DFT results

HSE predicts that Ag2CuBr4 (I-42m, tetragonal) has a largest sphere-integrated Cu moment magnitude of 0.57 μ_B. HSE gives Cs2HgFeBr6 (I4/mmm) a largest sphere-integrated Fe moment magnitude of 3.61 μ_B. HSE predicts that TlGeVBr6 (P312, trigonal) has a largest sphere-integrated V moment magnitude of 1.86 μ_B. HSE gives TlCaUCl6 (P-31c) a largest sphere-integrated U moment magnitude of 2.72 μ_B. HSE predicts that CrTaO5 (Pnma, orthorhombic) has a largest sphere-integrated Cr moment magnitude of 0.76 μ_B. HSE gives Ba3Fe2Ta6O21 (C2/c, monoclinic) a largest sphere-integrated Fe moment magnitude of 3.98 μ_B and a largest sphere-integrated O moment magnitude of 0.11 μ_B. HSE gives Ti3AsSe3 (P63/m) a largest sphere-integrated Ti moment magnitude of 0.67 μ_B. HSE predicts that Ba2ReO5 (Pnma, orthorhombic) has a largest sphere-integrated Re moment magnitude of 0.37 μ_B. HSE gives Ba3Cu2O4Cl2 (Pmma, orthorhombic) a largest sphere-integrated Cu moment magnitude of 0.67 μ_B and a largest sphere-integrated O moment magnitude of 0.18 μ_B. HSE predicts that cryolite-type Na3TiF6 has a largest sphere-integrated Ti moment magnitude of 0.72 μ_B. HSE predicts that Mg2HfVO6 (P1, triclinic) has a largest sphere-integrated V moment magnitude of 0.76 μ_B. HSE predicts that Ba2NiIrO6 (Fm-3m, cubic) has a largest sphere-integrated Ni moment magnitude of 1.74 μ_B, a largest sphere-integrated Ir moment magnitude of 1.22 μ_B and a largest sphere-integrated O moment magnitude of 0.22 μ_B. HSE gives beta-NiB4O7 a largest sphere-integrated Ni moment magnitude of 1.72 μ_B. HSE gives MgNiP2O7 (P-1, triclinic) a largest sphere-integrated Ni moment magnitude of 1.73 μ_B. HSE gives Sr2RhTeO6 (C2/m, monoclinic) a largest sphere-integrated Rh moment magnitude of 0.67 μ_B. HSE gives InV2O6 (P-1, triclinic) a largest sphere-integrated V moment magnitude of 0.72 μ_B. HSE gives Mg2ScSe3 (C2/m) a largest sphere-integrated Sc moment magnitude of 0.54 μ_B. HSE gives Na2Ag3Br8 (C2/m, monoclinic) a largest sphere-integrated Ag moment magnitude of 0.28 μ_B and a largest sphere-integrated Br moment magnitude of 0.24 μ_B. HSE gives Sb17S27 (P1, triclinic) a largest sphere-integrated S moment magnitude of 0.16 μ_B and a largest sphere-integrated Sb moment magnitude of 0.10 μ_B. HSE gives Y2VO5 (P212121, orthorhombic) a largest sphere-integrated V moment magnitude of 0.75 μ_B. HSE gives CsYMnBr6 (P312, trigonal) a largest sphere-integrated Mn moment magnitude of 4.57 μ_B. HSE gives Ti11O18 (P1) a largest sphere-integrated Ti moment magnitude of 0.65 μ_B. HSE gives Ba3Mo2O8 (C2, monoclinic) a largest sphere-integrated Mo moment magnitude of 0.41 μ_B. HSE predicts that Rb3HgMn2Br9 (P-3m1) has a largest sphere-integrated Mn moment magnitude of 4.51 μ_B. HSE gives KFe4(PO4)3 (P21/c, monoclinic) a largest sphere-integrated Fe moment magnitude of 3.44 μ_B. HSE predicts that K2PbCrCl6 (P-1) has a largest sphere-integrated Cr moment magnitude of 3.44 μ_B. HSE gives KNa2LiFe2Ti2Si8O24 (Cc, monoclinic) a largest sphere-integrated Fe moment magnitude of 3.40 μ_B. HSE gives AcCuIrO5 (P-1, triclinic) a largest sphere-integrated Ir moment magnitude of 0.87 μ_B, a largest sphere-integrated Cu moment magnitude of 0.67 μ_B and a largest sphere-integrated O moment magnitude of 0.21 μ_B. Experimentally, CoPO4 (Pnma) has an ordered moment of 3.1 μB (for Co, neutron powder diffraction). HSE predicts that CoPO4 (I-4, tetragonal) has a largest sphere-integrated Co moment magnitude of 2.99 μ_B and a largest sphere-integrated O moment magnitude of 0.12 μ_B. HSE predicts that Rb3CrCl6 (R-3c, rhombohedral) has a largest sphere-integrated Cr moment magnitude of 2.78 μ_B. HSE gives Ca2MnTiO6 (I4/m, tetragonal) a largest sphere-integrated Mn moment magnitude of 2.56 μ_B. HSE predicts that Rb3Mn2Cl2F5 (I4/mmm) has a largest sphere-integrated Mn moment magnitude of 4.23 μ_B.